First-principles data

We ran hybrid DFT (HSE06) on C2H5KN3O4PS in P-1 and found that its calculated least direct gap is 5.19 eV and its calculated band gap with spin-orbit coupling is 5.16 eV. When the cesium lutetium fluoride Cs$_2$LuF$_5$ in #12 is calculated with hybrid DFT (HSE06), the calculated least direct gap is 8.65 eV, the calculated band gap with spin-orbit coupling is 8.53 eV and the calculated least direct gap with spin-orbit coupling is 8.53 eV. When AgMn2InTe4 in I-42m is calculated with hybrid DFT (HSE06), the calculated least direct gap is 2.13 eV and the calculated band gap with spin-orbit coupling is 1.95 eV. We ran r²SCAN+rVV10 on Ba2BiAlTe5 in Cmc21 and found that its calculated least direct gap is 1.56 eV and its calculated band gap with spin-orbit coupling is 1.09 eV. When magnesium heptaboride (MgB$_7$) in #74 is calculated with hybrid DFT (HSE06), the calculated least direct gap is 2.47 eV and the calculated band gap with spin-orbit coupling is 2.16 eV. Measurements on it find a band gap of 1.9 eV (single crystal, UV-vis spectroscopy). When Nd$_2$Ti$_2$O$_5$S$_2$ in #139 is calculated with hybrid DFT (HSE06) (remark: 4f levels left out), the calculated least direct gap is 2.03 eV. We ran r²SCAN+rVV10 on Rb$_3$BrF$_2$ in #71 and found that its calculated least direct gap is 5.05 eV. When beryllium polonide (BePo) in #186 is calculated with r²SCAN+rVV10, the calculated least direct gap is 2.17 eV and the calculated band gap with spin-orbit coupling is 1.25 eV. We ran hybrid DFT (HSE06) on SrFeF5 in Cm and found that its calculated least direct gap is 5.11 eV. When the americium vanadium sulfide AmVS$_3$ in #62 is calculated with hybrid DFT (HSE06), the calculated least direct gap is 0.48 eV. When C11H11NO5Zn in P-1 is calculated with hybrid DFT (HSE06), the calculated least direct gap is 4.48 eV and the calculated band gap with spin-orbit coupling is 4.45 eV. When SrNF in #12 is calculated with hybrid DFT (HSE06), the calculated least direct gap is 2.35 eV. We ran hybrid DFT (HSE06) on Hg$_2$BrF$_3$ in #12 and found that its calculated least direct gap is 2.60 eV, its calculated band gap with spin-orbit coupling is 2.37 eV and its calculated least direct gap with spin-orbit coupling is 2.52 eV. We ran hybrid DFT (HSE06) on K$_2$SrP$_4$O$_{12}$ in #82 and found that its calculated least direct gap is 7.70 eV and its calculated band gap with spin-orbit coupling is 7.63 eV. We ran DFT (r2SCAN) on Li$_5$BSe$_4$ in #59 and found that its calculated least direct gap is 3.14 eV. When the rubidium thallium antimonide Rb$_2$TlSb in #11 is calculated with hybrid DFT (HSE06), the calculated least direct gap is 0.90 eV, the calculated band gap with spin-orbit coupling is 0.81 eV and the calculated least direct gap with spin-orbit coupling is 0.82 eV.